Computed values

Mg₂SnAs₂Se (I-4m2) by r²SCAN -> modulus of rigidity (G) 23 GPa, modulus of elasticity in tension 59 GPa
Cs₂K₄Pd₃C₆ (C2/m) by HSE06 -> calculated E_g (direct) 2.38 eV
Y2W3O12 (P-1), temperature: 300 by Boltzmann equation in PET-MAD, on a structure that the potential relaxed and DFT didn't -> mean lattice thermal conductivity κ_L at 300 K (BTE, machine learning potential) 1.46 W/m-K, highest principal lattice thermal conductivity at 300 K from the Peierls–Boltzmann equation with a machine-learned force field 1.69 W/m-K, κ_L along the lowest-κ direction at 300 K (MLIP, BTE) 1.29 W/m-K, lattice thermal conductivity anisotropy ratio κ_max/κ_min at 300 K (BTE, machine-learned potential) 1.31, isotopically pure mean κ_L at 300 K (MLIP, BTE) 1.46 W/m-K, MLIP-BTE average phonon linewidth normalized by frequency at 300 K 3.40 %
Co2Pt (Immm), (031) surface by r²SCAN -> surface energy γ 1.86 J/m2
OsB₄ (osmium tetraboride) (P4₂/nmc), temperature: 300 by HSE06 -> largest principal value of the lattice thermal conductivity tensor at 300 K (HSE06, phonon BTE) 89.55 W/m-K, HSE06-BTE average κ_lat at 300 K with no isotope scattering 94.29 W/m-K, fraction of the scattering of heat-carrying phonons arising from four-phonon (4ph) processes in an HSE06 Boltzmann transport calculation at 300 K 0.7 %, MFP below which phonons contribute 50% of κ_lat at 300 K (HSE06, BTE) 307.2 nm, HSE06 lattice thermal conductivity in the a direction at 300 K from the phonon BTE 89.55 W/m-K, κ_ph,b (300 K, HSE06 BTE) 89.55 W/m-K
YOF (Pbca), (100) surface by r²SCAN -> surface energy γ 0.88 J/m2
ScHfC₂ (R-3m) by PBEsol -> crystallographic density D_x 8.35 g/cc, formation energy ΔE_cp relative to the most competing phases 129 meV per atom, DOS(E_F) 0.45 per eV per atom
(100)-oriented Tl₂PdAs₄Se₆S₂ surface (C2/m) by r2SCAN+rVV10 (remark: perhaps lowered by a distortion) -> surface energy γ 0.19 J/m2
Tb2OBr3 (C2/m) by r2SCAN+rVV10 (remark: 4f moments left out) -> total magnetic moment per atom 0.00 μ_B/atom
Pd₃Au₂Cd (P-3m1) by r²SCAN -> heat of formation -0.27 eV per atom
PtI₂ (platinum(II) iodide) (Pnnm), temperature: 300 by r2SCAN+rVV10 -> lattice thermal conductivity along [001] at 300 K obtained by solving the BTE with r2SCAN force constants 5.61 W/m-K
RbBiO₃ (Pm-3m) by HSE06 with spin-orbit coupling -> k-space distance between the Weyl points nearest E_F (HSE06) 0.00 Å⁻¹, log₁₀ of the HSE06 free-electron density n (cm⁻³) at 300 K 20.9
YSc₇O₄ (R3m) by PBEsol -> compression modulus 103 GPa
Ca₃OsN₃ (Cmcm) by r²SCAN -> r.m.s. velocity on the Fermi surface 1.35 10⁵ m/s, a-axis plasma energy ħω_p 0.62 eV, b-axis plasma frequency 0.55 eV, unscreened plasma frequency along c 1.15 eV
SnGeS₂ (P2₁/m) by phonons at Γ and the response to a field (r2SCAN+rVV10) -> static dielectric constant used in AMSET 24.7, effective polar phonon energy 31 meV
β-tellurium trioxide by HSE06 -> mean atomic volume 11.5 Å³/atom [observed: volume = 11.27 Å³/atom (diffraction)]
PbCuCrS3 (Cmcm) by r2SCAN+rVV10 -> heat of formation -0.69 eV per atom
Y₂CSe (R-3m) by HSE06 -> heat of formation -1.34 eV per atom
Ge₂W₂Mo₃N₄Te₆S₂ (P3) by r2SCAN with the gap of HSE06, with independent particles -> maximum principal index of refraction at λ = 1550 nm 3.62
Hf₂ON₂ (P-3c1) by HSE06 -> heat of formation -2.23 eV per atom
NiCd₂ (Cmcm) by r²SCAN -> crystallographic density D_x 8.96 g/cc, formation energy ΔE_cp relative to the most competing phases 78 meV per atom, cohesive energy (E_coh) 2.21 eV per atom, DOS(E_F) 0.39 per eV per atom
(011)-oriented Sr₁₄Ge₁₁N₆ surface (Pmmn) by r2SCAN+rVV10 -> surface energy γ 0.88 J/m2
CsTaO₃ (cesium tantalate) (Pbcm), (010)-oriented surface by r²SCAN -> surface energy γ 0.27 J/m2
KAl₂GeAs (P6₃mc) by r2SCAN+rVV10 -> total magnetic moment per atom 0.00 μ_B/atom
Na₃Se₄ (P-6m2) by r2SCAN+rVV10 -> mean atomic volume 26.8 Å³/atom
NaSrCdAlS₄ (Pc) by r²SCAN -> ε_elec from r2SCAN 4.45
(101)-oriented InGeTe₂ surface (P2₁/c) by r2SCAN+rVV10 -> E_vac − E_F 4.51 eV
(001)-oriented CsDySb₂Te₅ surface (Pnma) by r2SCAN+rVV10 -> surface energy γ 0.28 J/m2
SiSe (silicon monoselenide) (Cmc2₁) by r2SCAN+D4 -> mean atomic volume 22.3 Å³/atom
MgZn3S4 (P-43m), temperature: 300 by r²SCAN -> r2SCAN Boltzmann-transport lattice thermal conductivity κ_l along the best-conducting direction at 300 K 19.12 W/m-K, isotope-pure κ_ph at T = 300 K, averaged over directions (BTE, r2SCAN) 19.84 W/m-K, four-phonon (4ph) share of scattering among the phonons responsible for heat transport at 300 K from the Peierls–Boltzmann equation in r2SCAN 11.3 %, phonon mean free path at 50% cumulative lattice thermal conductivity at 300 K (BTE, r2SCAN) 281.2 nm, κ_L along a at 300 K (BTE, r2SCAN) 19.12 W/m-K, r2SCAN lattice thermal conductivity κ_L in the b direction at 300 K from the phonon Boltzmann equation 19.12 W/m-K
W₄FeB₄ (C2/m) by r²SCAN -> compression modulus 343 GPa
KMg₂BiSe (P2₁/c) by r2SCAN+rVV10 -> modulus of rigidity (G) 15 GPa, modulus of elasticity in tension 38 GPa